β-tin Si (I41/amd) by r²SCAN+rVV10 => density of states within about 0.2 eV of the Fermi level 0.330 states/eV per atom, mean Fermi velocity 13.33 10⁵ m/s
Ru7Pt3 (Amm2), -2.4% uniaxial strain along [001] by DFT-PBEsol => density of states within about 0.2 eV of the Fermi level 1.012 states/eV per atom, energy relative to the unstrained cell 11.73 meV/atom, uniaxial stress, positive in tension -11.39 GPa
CuBiS3 (R-3c), at 6 GPa by DFT-PBEsol (remark: doubtful) => density of states within about 0.2 eV of the Fermi level 0.359 states/eV per atom
Cr3MnSe4 (P2/m) by WC (remark: not the ground state) => density of states within about 0.2 eV of the Fermi level 0.615 states/eV per atom, spin polarisation near the Fermi level 19.15 %, largest spin moment on one atom 3.693 μB
bcc K by WC => density of states within about 0.2 eV of the Fermi level 0.722 states/eV per atom, mean Fermi velocity 8.480 10⁵ m/s
Cu3Au-type PdCu3, -1.5% biaxial strain in the (001) plane by revPBE => density of states within about 0.2 eV of the Fermi level 0.365 states/eV per atom, mean Fermi velocity 7.090 10⁵ m/s
NaCl-type CuO by AM05 => density of states within about 0.2 eV of the Fermi level 0.716 states/eV per atom, mean Fermi velocity 4.715 10⁵ m/s
WZrRuN3 (P-6), on the lattice of TaZrRuN3 by DFT-r2SCAN => density of states within about 0.2 eV of the Fermi level 0.700 states/eV per atom
ScAg2Mg (Fm-3m), -2.4% biaxial strain in the (110) plane by DFT-PBE => density of states within about 0.2 eV of the Fermi level 0.708 states/eV per atom, mean Fermi velocity 4.852 10⁵ m/s, energy relative to the unstrained cell 11.38 meV/atom, mean in-plane stress, positive in tension -4.165 GPa
Pt3NiAl4 (R3), +1% biaxial strain in the (0001) plane, other dimensions held by DFT-PBEsol => density of states within about 0.2 eV of the Fermi level 0.198 states/eV per atom, energy relative to the unstrained cell 3.796 meV/atom, mean in-plane stress, positive in tension 4.219 GPa
KHgCl3 (Pm-3m) by TPSS => density of states within about 0.2 eV of the Fermi level 0.063 states/eV per atom
TiV2Si6 (C222) by DFT-PBEsol => density of states within about 0.2 eV of the Fermi level 0.334 states/eV per atom
B2 AlRu by DFT-PBEsol => density of states within about 0.2 eV of the Fermi level 0.778 states/eV per atom, mean Fermi velocity 5.671 10⁵ m/s, shear modulus (Hill average) 115.7 GPa, Young's modulus (Hill average) 295.5 GPa, elastic constant C11 340.9 GPa, elastic constant C12 161.6 GPa [measured: shear modulus 106 GPa (polycrystal, experimental column of Table 8), Young's modulus 267 GPa (B2)]
Pb2TiTaO6 (P4/mmm), +1.6% uniaxial strain along [110] by DFT-PBEsol => density of states within about 0.2 eV of the Fermi level 0.291 states/eV per atom, energy relative to the unstrained cell 1.193 meV/atom, uniaxial stress, positive in tension 2.360 GPa
MoReSe4, sheet by PW91 => density of states within about 0.2 eV of the Fermi level 0.425 states/eV per atom
Si5Ge2Sn3 (R3m), -3% biaxial strain in the (0001) plane by DFT-PBE (remark: doubtful) => density of states within about 0.2 eV of the Fermi level 0.233 states/eV per atom
TaNbCN (P-6m2) by DFT (LDA) => density of states within about 0.2 eV of the Fermi level 0.491 states/eV per atom
hcp Cr by RPBE => density of states within about 0.2 eV of the Fermi level 1.601 states/eV per atom, mean Fermi velocity 3.112 10⁵ m/s, energy relative to the bcc structure 397.7 meV/atom
Ti2TaMoSi4 (Pmm2), -1.5% biaxial strain in the (001) plane by WC => density of states within about 0.2 eV of the Fermi level 0.467 states/eV per atom
TaPtS4 (C2/m), at 4 GPa by PBE+D3(BJ) => density of states within about 0.2 eV of the Fermi level 0.553 states/eV per atom
TiPdZn2 (P4/mmm) by DFT-PBE => density of states within about 0.2 eV of the Fermi level 0.805 states/eV per atom, mean Fermi velocity 3.465 10⁵ m/s
ZrAg (R-3m) by DFT-r2SCAN => density of states within about 0.2 eV of the Fermi level 1.010 states/eV per atom, mean Fermi velocity 3.975 10⁵ m/s, energy relative to the P4/nmm structure 262.7 meV/atom
CdI2-type FeBr2 (P-3m1), +1% uniaxial strain along [11-20] by rev-vdW-DF2 => density of states within about 0.2 eV of the Fermi level 0.959 states/eV per atom, mean Fermi velocity 1.204 10⁵ m/s, spin polarisation near the Fermi level -100 %, largest spin moment on one atom 3.453 μB, energy relative to the unstrained cell 0.435 meV/atom, uniaxial stress, positive in tension 0.559 GPa [measured: unstrained FeBr2 (P-3m1): ordered moment 3.9 μB (for Fe)]
Fe2CoPd (P4/mmm), -3.6% uniaxial strain along [001], other dimensions held by DFT-PBEsol => density of states within about 0.2 eV of the Fermi level 0.735 states/eV per atom, mean Fermi velocity 3.369 10⁵ m/s, spin polarisation near the Fermi level -60.52 %, largest spin moment on one atom 2.749 μB
TiVO3 (R3c), on the lattice of CrVO3 by DFT-PBEsol => density of states within about 0.2 eV of the Fermi level 0.499 states/eV per atom, spin polarisation near the Fermi level 60.93 %, largest spin moment on one atom 0.906 μB
Li2Cl3 (R-3c) by DFT-PBEsol => density of states within about 0.2 eV of the Fermi level 1.108 states/eV per atom
InAg2BiSb2 (R3m) by DFT-PBE (remark: doubtful) => density of states within about 0.2 eV of the Fermi level 0.287 states/eV per atom
Pd2SeTe, sheet by DFT-PBEsol => density of states within about 0.2 eV of the Fermi level 0.697 states/eV per atom
AuZr2 (I4/mmm), on the lattice of CuZr2 by WC => density of states within about 0.2 eV of the Fermi level 0.492 states/eV per atom
IrRhCo2 (P2/m) by WC => density of states within about 0.2 eV of the Fermi level 1.481 states/eV per atom, spin polarisation near the Fermi level -39.88 %, largest spin moment on one atom 1.828 μB
HfWN2 (P-6m2) by DFT-PBEsol => density of states within about 0.2 eV of the Fermi level 0.358 states/eV per atom
Heusler Ni2MnSn (Fm-3m), -2.25% biaxial strain in the (111) plane by PW91 => density of states within about 0.2 eV of the Fermi level 0.648 states/eV per atom, mean Fermi velocity 4.402 10⁵ m/s, spin polarisation near the Fermi level -29.56 %, largest spin moment on one atom 3.327 μB